{"compound": "Pb6O (lead oxide)", "space_group": "P-31c, no. 163", "system": "biaxially strained by -2% in the (0001) plane", "method": "MACE-MPA-0 (machine-learned potential)", "atomic volume [Å3/atom]": 27}
{"compound": "cubic perovskite RbMgF3", "method": "PET-OMat-S+D3(BJ) (machine-learned potential)", "atomic volume [Å3/atom]": 14}
{"compound": "BaCaF2Cl2", "space_group": "P4mm, no. 99", "system": "ε_[001] = -1.6%, uniaxial", "method": "DFT-LDA", "atomic volume [Å3/atom]": 19}
{"compound": "Cu2In2SSe3", "space_group": "C2", "method": "PET-OMAD-S (machine-learned potential)", "atomic volume [Å3/atom]": 23}
{"compound": "Sr2BiNbO6 (strontium bismuth niobium oxide)", "space_group": "P4/mmm, no. 123", "method": "DFT (PBEsol)", "atomic volume [Å3/atom]": 15}
{"compound": "BaHfAg2Sb4 (barium hafnium silver antimonide)", "space_group": "P4mm, no. 99", "method": "PET-OMAD-S (machine-learned potential)", "atomic volume [Å3/atom]": 25}
{"compound": "VPtNi intermetallic", "space_group": "Imm2, no. 44", "system": "biaxially strained by -1.2% in the (010) plane", "method": "DFT (PBE)", "atomic volume [Å3/atom]": 13}
{"compound": "1T-PdTe2", "method": "MACE-MPA-0 (machine-learned potential)", "atomic volume [Å3/atom]": 25, "experiment": "volume 23.90 Å³/atom (113 K, diffraction)"}
{"compound": "Hf4W3 intermetallic", "space_group": "Imm2, no. 44", "method": "DFT-LDA", "atomic volume [Å3/atom]": 18}
{"compound": "AgO (silver oxide)", "space_group": "P42/mmc, no. 131", "method": "PET-OMAD-S (machine-learned potential)", "atomic volume [Å3/atom]": 14, "experiment": "AgO (C2/c): volume 13.33 Å³/atom (diffraction)"}
{"compound": "HgZrH6 (mercury zirconium hydride)", "space_group": "R-3m, no. 166", "method": "DFT (PBE)", "atomic volume [Å3/atom]": 8}
{"compound": "Ru2Ge3 (ruthenium germanide)", "space_group": "I4/mmm, no. 139", "method": "MACE-MPA-0 (machine-learned potential)", "atomic volume [Å3/atom]": 15, "experiment": "Ru2Ge3 (Pbcn): volume 14.68 Å³/atom (diffraction)"}
{"compound": "HfNb3O8 (hafnium niobium oxide)", "space_group": "Pmmm, no. 47", "system": "biaxially strained by -0.8% in the (001) plane", "method": "DFT (PBEsol)", "atomic volume [Å3/atom]": 12}
{"compound": "TaPtSe4 (tantalum platinum selenide)", "space_group": "C2/m, no. 12", "method": "rev-vdW-DF2", "atomic volume [Å3/atom]": 23}
{"compound": "TaW intermetallic", "space_group": "Cmmm, no. 65", "method": "DFT (PBE)", "atomic volume [Å3/atom]": 17}
{"compound": "ordered PbS0.5Se0.5", "space_group": "P4mm, no. 99", "method": "rev-vdW-DF2", "atomic volume [Å3/atom]": 28}